La₅YO₉ (P3m1, No. 156), +1.2% equibiaxial strain in (0001)
functional: DFT (PBE)
average volume per atom: 16.3 Å^3/atom

CdPbSTe (R3m, No. 160)
functional: DFT (PBE)
average volume per atom: 36.3 Å^3/atom

InBNAs (P6̄m2, No. 187)
functional: PET-MAD-S 1.6+D3(BJ) (machine-learned potential)
average volume per atom: 17.5 Å^3/atom

NbTi3O8 (Cmmm)
functional: DFT (PBEsol)
average volume per atom: 10.7 Å^3/atom

4H-SnSe₂, -1.5% equibiaxial strain in (0001)
functional: MACE-MPA-0+D3(BJ) (machine-learned potential)
average volume per atom: 25.4 Å^3/atom
experiment: unstrained SnSe2 (P-3m1): volume = 25.73 Å³/atom (diffraction)

CuInO₂ (Pna2₁, No. 33)
functional: SevenNet-0 (machine-learned potential)
average volume per atom: 17.5 Å^3/atom
experiment: CuInO2 (R-3m): volume = 13.60 Å³/atom (diffraction)

cubic Na₃PSe₄ (I4̄3m, No. 217)
functional: DFT (PBEsol)
average volume per atom: 23.7 Å^3/atom

AuGaSTe (Aem2, No. 39)
functional: DFT (PBEsol)
average volume per atom: 25.3 Å^3/atom

In2GaSb3 (Cm)
functional: MACE-MPA-0 (machine-learned potential)
average volume per atom: 33.8 Å^3/atom

Y₂Au₂MgSn (P3m1, No. 156)
functional: DFT (PBE)
average volume per atom: 24.0 Å^3/atom

In₂Ga₂Se₃Te (P3m1, No. 156), +1.5% equibiaxial strain in (0001)
functional: PBE+D3(BJ)
average volume per atom: 28.8 Å^3/atom

ScCo3B2 (P6/mmm)
functional: MACE-MPA-0 (machine-learned potential)
average volume per atom: 10.1 Å^3/atom
experiment: volume = 10.27 Å³/atom (diffraction)

Mg3Zn5O8 (P3m1), +3% uniaxial strain along [1-100]
functional: DFT (PBE)
average volume per atom: 12.4 Å^3/atom

TaZrTi₂Si₄ (Pmmm, No. 47)
functional: DFT (PBEsol)
average volume per atom: 15.4 Å^3/atom

TiN
functional: optB86b-vdW
average volume per atom: 9.5 Å^3/atom
experiment: volume = 9.51 Å³/atom (diffraction)

Mn3FeP4 (Pm)
functional: DFT (PBE)
average volume per atom: 11.8 Å^3/atom